| Compound | Symmetry | System | Functional | Remark | Result | experimental value |
|---|---|---|---|---|---|---|
| KAuO2 | Cmcm | -1.5% biaxial strain in the (001) plane | r2SCAN+D4 | - | calculated band-gap energy 1.81 eV | - |
| A15 Cr3Ge | - | biaxially strained by -1% in the (001) plane | PBEsol | - | lowest optical phonon frequency at Γ (imaginary shown as negative) 159.1 cm^-1 | - |
| AgAlO2 | P63/mmc, #194 | - | CHGNet 0.3.0 (machine-learned potential) | - | volume 11.4 Å³ per atom | volume = 11.09 Å³/atom (diffraction) |
| Ga3AlPAs3 | Amm2, #38 | biaxially strained by -0.75% in the (001) plane | PBEsol+D3(BJ) | - | strain energy per atom 0.956 meV/atom; average in-plane stress (tensile positive) -0.917 GPa | - |
| HfZrSe2Te2 | P-3m1 | -1% biaxial strain in the (0001) plane | r2SCAN+D3(BJ) | - | electronic density of states near the Fermi level (within about 0.2 eV) 0.215 states/eV per atom; strain energy per atom 2.078 meV/atom; average in-plane stress (tensile positive) -1.216 GPa | - |
| La2PSe | P4/mmm, #123 | keeping the La2AsSe lattice | r2SCAN | - | mean NN distance 3.069 angstrom; mean distance d_avg of the 6 nearest atoms from the P site 3.074 angstrom | - |
| CaAg2Se2 | P-3m1, #164 | - | PET-MAD-S 1.6 (machine-learned potential) | - | elastic modulus C44 20.42 GPa; VRH Poisson's ratio 0.330; aggregate compressional wave velocity V_P 3.758 km/s; transverse sound velocity v_t of the polycrystalline aggregate 1.893 km/s; θ_D from the mean sound velocity 221.2 K | - |
| Pt2Ag3 | R-3m, #166 | - | PBEsol | - | lowest optical phonon frequency at Γ (imaginary shown as negative) 36.87 cm^-1 | - |
| Mg2YSbO6 | R-3, #148 | keeping the Mg2BiSbO6 lattice | r2SCAN+D3(BJ) | without LO-TO splitting | top zone-centre optical mode 667 cm^-1 | - |
| Hg4SiGe3 | R3m | on the lattice of Sn4SiGe3 | PBEsol | without LO-TO splitting | top zone-centre optical mode 293 cm^-1 | - |
| CS14 | R-3m, #166 | P = 1.5 GPa | RS-DDH | - | calculated band-gap energy 3.93 eV | - |
| In5P2As2Sb | Cm, #8 | - | PBEsol | - | lowest optical phonon frequency at Γ (imaginary shown as negative) 38.49 cm^-1 | - |
| InBr2I | P-1, #2 | P = 2 GPa | HSE06+D3(BJ) | - | calculated smallest direct gap 3.150 eV | - |
| Ag2BaSrSb2 | P-4m2, #115 | - | r2SCAN | doubtful | direction-averaged optical dielectric constant 9.986; isotropically averaged refractive index n(λ → ∞) 3.160 | - |
| BaCuGe3 | I4mm, #107 | - | SevenNet-0 (machine-learned potential) | - | heat of formation -0.38 eV per atom | - |
| WPtHg | P4/nmm, #129 | - | PBEsol | - | volume 17.1 Å³ per atom | - |
| VTl2F4 | I4/mmm | - | HISS | - | volume 17.5 Å³ per atom | - |
| In2AlN2Sb | P3m1, #156 | - | SCAN+rVV10 | - | volume 18.3 Å³ per atom | - |
| Cd5S4Te | R3m, #160 | - | LDA | without LO-TO splitting | top zone-centre optical mode 309 cm^-1 | - |
| Cs2ZnCl2Br2 | I4/mmm | - | PET-OMAD-S (machine-learned potential) | - | lowest optical phonon frequency at Γ (imaginary shown as negative) -61.71 cm^-1 | - |
| SrLaSi4 | I-4m2, #119 | - | PBEsol | - | c-axis resistivity scaling figure of merit (ρ_0λ) 24.48 10⁻¹⁶ Ω m² | - |
| CsAuHgTe2 | Cmme, #67 | - | HSE06 | - | lowest optical phonon frequency at Γ (imaginary shown as negative) 23.77 cm^-1 | - |
| ScNiCuZn | F-43m, #216 | - | PET-OMat-S (machine-learned potential) | - | arithmetic mean of the Voigt and Reuss shear moduli 27.56 GPa; Young's modulus (Voigt–Reuss–Hill average) 76.39 GPa; elastic modulus C11 161.8 GPa; elastic modulus C12 91.97 GPa; elastic modulus C13 80.54 GPa; elastic modulus C33 174.9 GPa | - |
| NbZr3Ti2N6 | P-3m1 | - | r2SCAN+SOC | - | volume 11.0 Å³ per atom | - |